Calculated properties

Formula  Space group  Theory  V/N [A^3/atom]  measured
antiperovskite tetrairon nitride  -  MACE-MPA-0 (machine-learned potential)  10.8  Fe4N (P-43m): volume = 10.89 Å³/atom (diffraction)
Al8CuRh2Co  Cmmm  PET-OMat-S (machine-learned potential)  16.3  -
GaAl2Li3S6  C2  PBE+D3(BJ)  18.5  -
IrCo  C2/m  MACE-MPA-0 (machine-learned potential)  12.8  -
ordered Cd0.5Zn0.5S  P3m1  PET-MAD-S 1.6 (machine-learned potential)  22.4  -
AlGaIn2N4  R3m  PET-MAD-S 1.6 (machine-learned potential)  13.2  -
SnTiBa2O6  Fm-3m  PBEsol+U  13.3  -
ordered In0.5Ga0.5N  P3m1  PBEsol  13.4  -